PET-OMat-S (machine-learned potential) predicts that magnesium silicon nitride (MgSiN2) (P3m1) (remark: without LO-TO splitting) has a top optical phonon of 1014 cm-1. Measurements on MgSiN2 (wurtzite-derived orthorhombic, Pna21) find a highest zone-centre phonon of 1026 cm⁻¹ (powder, Raman).